rev-vdW-DF2 predicts that NbScN2Cl2 in P-6m2 has a mean atomic volume of 16.9 Å3/atom.
In the lab, SnO2 (P42/mnm) at ambient pressure shows a volume of 11.91 Å³/atom (diffraction). rigid-ion Morse (force field) predicts that rutile SnO2 in P42/mnm (at 5 GPa) has a mean atomic volume of 11.7 Å3/atom.
GGA-PBE gives LiAg3Cl2Br2 in R-3m (at 1 GPa) a mean atomic volume of 21.8 Å3/atom.
GGA-PBEsol predicts that VTiZrN3 in P3m1 has a mean atomic volume of 9.8 Å3/atom.
LAK gives WSiC2 in P3m1 a mean atomic volume of 11.7 Å3/atom.
GGA-PBE gives NbWGeSi3 in Amm2 a mean atomic volume of 14.7 Å3/atom.
Measurements on AlNi (Pm-3m) find a volume of 11.96 Å³/atom (diffraction). EAM (force field) predicts that AlNi in R-3m (remark: doubtful: it relaxed to a cell whose proportions differ from the given one's by over 8%) has a mean atomic volume of 13.8 Å3/atom.
GFN1-xTB (tight binding) predicts that Si4C3Ge in Pmm2 (at 4 GPa) has a mean atomic volume of 14.0 Å3/atom.
MACE-MPA-0 (machine-learned potential) predicts that Co3Cu in Pmmm has a mean atomic volume of 11.2 Å3/atom.
SevenNet-0 (machine-learned potential) predicts that TaNbC2 in Imm2 has a mean atomic volume of 11.7 Å3/atom.
EAM (force field) gives PtNiPdFe in P4/mmm (-2.4% biaxial strain in the (001) plane) a mean atomic volume of 12.9 Å3/atom.
PET-OMat-S (machine-learned potential) gives Zr2PbBaO6 in P4/mmm (-1.5% uniaxial strain along [110]) a mean atomic volume of 14.8 Å3/atom.
GGA-PBEsol predicts that A15 V3Ga in Pm-3n (spins alternating (111) planes) has a mean atomic volume of 13.2 Å3/atom.
LDA gives GaIn3Se4 in I-42m a mean atomic volume of 24.8 Å3/atom.
PET-OMat-S (machine-learned potential) predicts that ZrNF in F-43m (+1% uniaxial strain along [001]) has a mean atomic volume of 11.8 Å3/atom.
r²SCAN predicts that NbTaHf6C8 in C2/m has a mean atomic volume of 12.1 Å3/atom.
SevenNet-0 (machine-learned potential) predicts that Nb2TaK3O9 in P4/mmm has a mean atomic volume of 13.3 Å3/atom.
SevenNet-0 (machine-learned potential) predicts that Mo6PtAl in Pm-3 has a mean atomic volume of 15.6 Å3/atom.
Measurements on unstrained SiO2 (C2221) find a volume of 15.08 Å³/atom (diffraction). non-SCC DFTB (tight binding) gives SiO2 in C222_1 (-1.5% biaxial strain in the (100) plane) a mean atomic volume of 13.4 Å3/atom.
r2SCAN+D3(BJ) predicts that PtSeTe in P3m1 has a mean atomic volume of 22.4 Å3/atom.
As measured, MnNi3 (Pm-3m) has a volume of 11.60 Å³/atom (diffraction). r²SCAN predicts that L12 MnNi3 in Pm-3m has a mean atomic volume of 11.2 Å3/atom.
r²SCAN gives Co3Cu5 in P-6m2 a mean atomic volume of 12.4 Å3/atom.
PET-OMat-S (machine-learned potential) gives AgAuB4C4 in P2/m a mean atomic volume of 11.9 Å3/atom.
PET-OMat-S (machine-learned potential) gives PtRu2 in P-62m a mean atomic volume of 14.4 Å3/atom.